At the SevenNet-l3i5+D3(BJ) (machine-learned potential) level, trigonal Te [P3121] (-0.75% biaxial strain in the (0001) plane) shows a volume per atom of 32.0 Å3/atom. Experiment gives unstrained Te (P3121) a volume of 34.00 Å³/atom (diffraction).
According to DFT-PBEsol, Zr₃Ge₃N₈ [C2] (+0.5% biaxial strain parallel to (100)) has a volume per atom of 12.6 Å3/atom.
According to DFT-PBEsol, CdZn₂O₃ [C2] has a ΔE_f of -1.31 eV per atom.
According to rev-vdW-DF2, Chevrel phase Mo₆CaS₈ (+1.6% [0001] uniaxial strain) (remark: doubtful) has a mean density of states in a window of roughly ±0.4 eV centred on E_F of 0.452 states/eV per atom.
According to PET-MAD-S 1.6 (machine-learned potential), CoNiGeSi [Pmc2₁] has a volume per atom of 12.3 Å3/atom.
At the DFT-PBEsol level, Mg3S2Se [I-4m2] shows a bulk elastic modulus of 55 GPa.
At the DFT-PBE level, CdZn₃S₂Te₂ [Cmm2] (-2% biaxial strain parallel to (010)) shows a calculated direct band gap of 0.630 eV.
At the DFT-PBEsol level, Pd4Se3S5 [R3] (+3% biaxial strain in the (10-10) plane, other dimensions held) shows a mean density of states in a window of roughly ±0.4 eV centred on E_F of 0.592 states/eV per atom, a ΔE vs. the undeformed cell of 20.27 meV per atom and an average in-plane normal stress (+ tensile, − compressive) of 5.943 GPa.
At the DFT-PBE level, Hf₅CN₄ [I4/m] (same cell size and shape as Ti₅CN₄) shows a nearest-neighbor distance averaged over all atoms of 2.128 Å and a mean Hf-site bond distance (CN = 6) of 2.132 Å.
According to GW (G0W0@PBE), AlGaO3 [R32] has a calculated direct band gap of 6.027 eV. In the lab, AlGaO3 (alloy, R-3c) shows a band gap of 6.45 eV (film, XPS energy-loss onset).
At the RPBE level, CaHfCd6 [P4/mmm] (+1.6% uniaxial strain along [100], other dimensions held) shows a calculated band gap of 0.00 eV.
At the DFT-PBEsol level, HfTi₂V₂N₅ [R3̄m] shows a volume per atom of 9.4 Å3/atom.
According to DFT (r2SCAN), In₂GaPSb₂ [I4̄m2] (+2% [001] uniaxial strain) has a volume per atom of 30.0 Å3/atom.
At the DFT (LDA) level, a sheet of Al2TeSe shows an IP of 5.69 eV.
According to DFT-PBE, In₃Al₂BN₆ [P31m] (-0.5% [0001] uniaxial strain) has a volume per atom of 12.3 Å3/atom.
At the PET-OMat-S (machine-learned potential) level, GeBiSbS₄ [I4̄m2] shows a ΔE_f of -0.17 eV per atom.
At the HSEsol level, a sheet of P shows a calculated band gap of 1.39 eV.
According to CHGNet 0.3.0+D3(BJ) (machine-learned potential), Cs4HFBr2 [Cmmm] (-1.2% biaxial strain in the (010) plane) has a volume per atom of 36.0 Å3/atom.
At the DFT-PBE level, C11b Hf₂Cu (+2.4% [001] uniaxial strain) (remark: without LO-TO splitting) shows a highest-frequency Γ mode without LO–TO splitting of 151 1/cm.
At the PET-OMAD-S (machine-learned potential) level, PdCd₃ [Pm3̄m] (-1.5% [001] uniaxial strain) shows a lowest zone-center optical phonon frequency (negative if imaginary) of 96.53 1/cm.
According to PET-MAD-S 1.6+D3(BJ) (machine-learned potential), HfZrNi₂Sn₂ [R3m] has a volume per atom of 18.5 Å3/atom.
At the PBE+U level, NaCaCrF₆ [P3̄1c] shows a volume per atom of 14.0 Å3/atom.
According to DFT (LDA), TlBiS₂ (thallium bismuth sulfide) [R3̄m] (remark: without LO-TO splitting) has a highest-frequency Γ mode without LO–TO splitting of 241 1/cm.
According to DFT (LDA), Mg₂TiSn₃O₁₀ [Cm] has a shortest O nearest-neighbour distance of 1.827 Å and a distance from oxygen to the furthest atom in its first coordination sphere of 2.233 Å.
At the PBE+D3(BJ) level, ordered WSe₀.₅Te₁.₅ [P3m1] ((0001) plane strained biaxially by -2.4%, remaining dimensions unchanged) shows a nearest-neighbor distance averaged over all atoms of 2.650 Å, a shortest W nearest-neighbour distance of 2.541 Å and a distance from tungsten to the furthest atom in its first coordination sphere of 2.711 Å.
According to WC, a two-dimensional structure of CrSbS₃ (chromium antimony trisulfide) (ε_biax = -2.4% in plane) has a net magnetic moment μ of 0.60 μ_B/atom.
According to MACE-MPA-0 (machine-learned potential), Pt3GeSi [Cmcm] (-2% biaxial strain in the (001) plane) has a ΔE vs. the undeformed cell of 8.484 meV per atom and an average in-plane normal stress (+ tensile, − compressive) of -4.230 GPa.
At the WC level, Sc2GaPAs2 [P-6m2] shows a mean density of states in a window of roughly ±0.2 eV centred on E_F of 0.336 states/eV per atom.
At the PBE+D3(BJ) level, BeBrCl [Pbam] (-2% [001] uniaxial strain) shows a lowest zone-center optical phonon frequency (negative if imaginary) of 32.26 1/cm, an average ε_∞ of 2.872 and a n_avg (long-wavelength limit, mean over directions) of 1.695.
According to PBE+D3, KCuAgI₃ [Pmm2] has a calculated band gap of 1.32 eV.
At the PET-OMat-S (machine-learned potential) level, TiMoCoAl [F-43m] shows a longitudinal sound velocity v_l (polycrystalline) of 5.505 km/s, a v_t (polycrystal) of 2.307 km/s and an elastic Debye temperature θ_D of 319.8 K.
At the DFT-PBEsol level, NZP-type CaTi₄P₆O₂₄ (+2.25% [0001] uniaxial strain) shows a unit-cell parameter a of 8.375 Å, a lattice parameter c of 22.41 Å, a ρ_calc of 2.932 g/cm3, a nearest-neighbor distance averaged over all atoms of 1.605 Å, a shortest Ca nearest-neighbour distance of 2.454 Å and a distance from calcium to the furthest atom in its first coordination sphere of 2.454 Å. In the lab, unstrained CaTi4P6O24 (NaSiCON type, R-3) shows a = 8.375, c = 22.061 Å.